CsRuO2 [I-42d] | DFT (r2SCAN) | formation enthalpy: -1.00 eV per atom
Rb$_2$CaCdBr$_6$ [#225] | r2SCAN+rVV10 | magnetic moment per atom: 0.00 Bohr magnetons per atom
CsGaSe3 [P21/c] | hybrid DFT (HSE06) | theoretical E$_g$: 2.73 eV; vs measured: optical gap 2.17 eV (at an unstated temperature, by diffuse reflectance, on a powder)
Mn$_2$FeSi [#63] | DFT (r2SCAN) | ρ: 6.65 g/cm³ | cohesive energy: 4.17 eV per atom | N(E$_F$): 0.33 per eV per atom